## Cu3Mg2CdSb4 in No. 111
PBE results
density of states within about 0.2 eV of the Fermi level: 0.388 states/eV per atom

## ferrous sulfide in No. 194
PBE+D2 results
volume: 11.9 Å³ per atom
measured: volume = 14.47 Å³/atom (diffraction)

## rocksalt calcium sulphide
PET-OMAD-S (machine-learned potential) results
remark: without LO-TO splitting
highest zone-center phonon frequency: 229 cm⁻¹
measured: highest zone-centre phonon = 229 cm⁻¹ (single crystal, infrared reflection)

## tetragonal tungsten silicide in No. 139, -1.5% [100] uniaxial strain
optB88-vdW results
density of states within about 0.2 eV of the Fermi level: 0.101 states/eV per atom
energy relative to the unstrained cell: 3.626 meV/atom
uniaxial stress, positive in tension: -5.705 GPa

## B2 ScRu in Pm-3m, at 12 GPa
PBE results
volume: 15.4 Å³ per atom
measured: ScRu (Pm-3m) at ambient pressure: volume = 16.43 Å³/atom (diffraction)

## cubic perovskite strontium molybdenum trioxide
r2SCAN results
volume: 12.6 Å³ per atom

## SnSSe in No. 186, (0001) plane strained biaxially by +1.5%
PET-OMat-S+D3(BJ) (machine-learned potential) results
lowest optical phonon at the zone centre (negative if imaginary): 26.27 cm⁻¹

## lithium metatantalate in No. 63
r2SCAN results
calculated smallest direct gap: 4.295 eV
measured: LiTaO3 (R3c): smallest direct gap = 4.9 eV (298 K)

## CdZnSeTe in No. 156
PBE results
lowest optical phonon at the zone centre (negative if imaginary): -27.71 cm⁻¹

## YSc2In2N5 in No. 1
LDA results
mean electron effective mass: 0.47 electron masses

## BaSrV2S6 in No. 187
SevenNet-l3i5 (machine-learned potential) results
formation energy: -1.31 eV per atom

## KLiH2Se2 in No. 115
GW (G0W0@PBE) results
calculated band gap: 4.18 eV

## Ti4AlN5 in No. 166
SevenNet-l3i5 (machine-learned potential) results
formation energy: -1.65 eV per atom

## ordered Hf0.75Zr0.25O2 in No. 115, (100) plane strained biaxially by -0.75%
PET-OMat-S (machine-learned potential) results
volume: 11.2 Å³ per atom

## Rb2SbNbO6 in Fm-3m
r2SCAN results
formation energy: -2.22 eV per atom

## AgLiZnS2 in No. 119
PET-OMat-S (machine-learned potential) results
formation energy: -0.50 eV per atom

## copper indium disulfide in No. 160
PBE+D3 results
energy relative to the I-42d structure: 85.54 meV/atom

## palladium disulfide in No. 194
PBE results
remark: doubtful: it includes the strain energy of another functional's geometry
energy relative to the Pbca structure: 335.2 meV/atom

## Rb2Pd3S4 in No. 70
LAK results
remark: doubtful: it includes the strain energy of another functional's geometry
formation energy: -0.91 eV per atom

## LiCuZr4Sb6 in No. 121, -2% [110] uniaxial strain
vdW-DF-cx results
remark: doubtful
energy relative to the unstrained cell: 2.018 meV/atom

## 4H-SiC in P63mc, -1% uniaxial strain along [11-20]
HSE03 results
calculated band gap: 2.85 eV
measured: unstrained SiC (4H, P63mc): band gap = 3.2 eV (298 K)

## LaAs in Fm-3m, on the lattice of LaP
RPBE results
remark: without LO-TO splitting
highest zone-center phonon frequency: 135 cm⁻¹

## cadmium(II) iodide, free-standing 2D crystal, +1% equibiaxial in-plane strain
LDA results
hole mass (harmonic mean over directions): 0.859 m_e
energy relative to the unstrained cell: 1.256 meV/atom
mean in-plane stress, positive in tension: 0.389 N/m

## bismuth trisulfide, free-standing 2D crystal
HSE06 results
ionization potential: 6.78 eV

## ordered GaTe0.25Se0.75 in No. 156
PBE0@PBE results
calculated band gap: 1.85 eV

## MnFePdNi5 in No. 123
r2SCAN results
remark: doubtful
density of states within about 0.2 eV of the Fermi level: 0.469 states/eV per atom
spin polarisation near the Fermi level: -39.24 %

## CuZnTi2O6 in No. 146
PBE results
density: 5.043 g/cm³
mean distance to the nearest neighbour: 1.908 Å
lattice constant a: 5.115 Å
lattice constant c: 13.98 Å
mean distance from the Ti site to its 6 nearest neighbours: 2.011 Å

## Mg3B5C in Amm2, -2.4% biaxial strain in the (010) plane
PET-OMAD-S (machine-learned potential) results
volume: 8.7 Å³ per atom

## Fe4AsPCl2 in No. 99, spin-unpolarized
LDA results
density of states within about 0.4 eV of the Fermi level: 0.794 states/eV per atom

## Na2Cu2SeTe in No. 99
PET-OMat-S (machine-learned potential) results
formation energy: -0.53 eV per atom

## TaNb2C3 in C2/m, C2/m order with 44% unlike pairs
PBEsol results
formation energy: -0.55 eV per atom

## VCo3N in No. 221, +1.5% biaxial strain in (001), no Poisson relaxation
RPBE results
net magnetic moment: 0.99 μB per atom